Computed values

| formula | symmetry | system | method | remark | result | measured |
|---|---|---|---|---|---|---|
| hexagonal-diamond Ge | P63/mmc | -2.25% uniaxial strain along [11-20] | PBEsol | - | mean transverse strain 0.347 % | - |
| ordered Mg0.25Zn0.75O | P3m1, #156 | -3% (0001) biaxial strain | PBE | - | hole mass (harmonic mean over directions) 0.788 m_e; energy relative to the unstrained cell 15.59 meV/atom; mean in-plane stress, positive in tension -6.736 GPa | - |
| PtPdS4 | P2/m | - | rev-vdW-DF2 | - | density 6.773 g/cm³; mean distance to the nearest neighbour 2.400 Å; lattice constant a 4.721 Å; lattice constant b 3.587 Å; lattice constant c 6.221 Å; β of the conventional cell 90.03 ° | - |
| 1T-stannic selenide | P-3m1, #164 | uniaxial [0001] strain of -2.25% | LDA | - | volume 24.1 Å³/atom | unstrained SnSe2 (P-3m1): volume = 25.74 Å³/atom (diffraction) |
| ordered Si0.5Ge0.25Sn0.25 | P3m1, #156 | -1% (0001) biaxial strain | SevenNet-0 (machine-learned potential) | - | volume 24.2 Å³/atom | - |
| In3GaSe2S2 | P3m1, #156 | - | PBE+D3(BJ) | without LO-TO splitting | top optical phonon 295 cm-1 | - |
| FeOsBi2I2 | P2/m, #10 | +1.5% (100) biaxial strain | PBEsol | - | net moment 0.13 μB/atom | - |
| lithium zinc phosphide | F-43m, #216 | +2.25% strain along the [110] axis, no transverse cell relaxation | PBEsol | - | mean distance to the nearest neighbour 2.461 Å; shortest distance from Zn to its first shell of neighbours 2.458 Å; longest distance from Zn to its first shell of neighbours 2.493 Å | - |
| FeSeS | Pmn21 | - | PBE+rVV10L | without LO-TO splitting | top optical phonon 393 cm-1 | - |
| tausonite (strontium titanium trioxide) | - | - | GW (G₀W₀@PBE) | - | calculated band gap 3.27 eV | band gap = 3.25 eV (perovskite, indirect) |
| CuTlSn2P4 | I-4, #82 | - | PET-MAD-S 1.6 (machine-learned potential) | without LO-TO splitting | top optical phonon 336 cm-1 | - |
| zincblende boron monophosphide | - | - | r²SCAN+rVV10 | - | volume 11.6 Å³/atom | volume = 11.68 Å³/atom (diffraction) |
| spinel magnesium gallium oxide | Fd-3m, #227 | -2% (001) biaxial strain | GFN1-xTB (tight binding) | - | volume 10.9 Å³/atom | - |
| NbMo3S8 | Pmm2 | - | optB86b-vdW | doubtful | density of states within about 0.4 eV of the Fermi level 0.239 states/eV per atom | - |
| GaAl6Sb7 | I-4m2 | +1% biaxial strain in the (001) plane, other dimensions held | PET-OMat-S (machine-learned potential) | - | energy relative to the unstrained cell 2.035 meV/atom; mean in-plane stress, positive in tension 1.048 GPa | - |
| PdPtSbAs | P3m1 | - | PBEsol | - | energy of formation -0.35 eV/atom | - |
| CoPtPd2Si4 | Pm, #6 | - | WC | - | density of states within about 0.2 eV of the Fermi level 0.266 states/eV per atom | - |
| LuNiFeO4 | R3m, #160 | +2.4% (0001) biaxial strain | PET-OMat-S (machine-learned potential) | - | energy relative to the unstrained cell 10.07 meV/atom; mean in-plane stress, positive in tension 5.223 GPa | - |
| Cs2PbGeCl6 | P4/mmm, #123 | - | PET-OMat-S (machine-learned potential) | - | volume 34.3 Å³/atom | - |
| tin(IV) oxide | P42/nmc, #137 | - | SevenNet-l3i5 (machine-learned potential) | - | lowest optical phonon at the zone centre (negative if imaginary) -43.52 cm⁻¹ | - |
| 14H-carborundum | P3m1, #156 | +3% (0001) biaxial strain | GFN1-xTB (tight binding) | - | hole mass (harmonic mean over directions) 0.763 m_e | unstrained SiC (phase not stated): hole mass = 1 m_e (mean value) |
| Zn6CN2Te | Pmn21, #31 | - | PET-MAD-S 1.6 (machine-learned potential) | without LO-TO splitting | top optical phonon 792 cm-1 | - |
| Fe2Co2PtNi | Amm2, #38 | - | vdW-DF | - | net moment 1.67 μB/atom | - |
| ordered TaSi0.5Ge0.5 | Pmm2, #25 | uniaxial [010] strain of +1% | r²SCAN | - | calculated band gap 0.00 eV | - |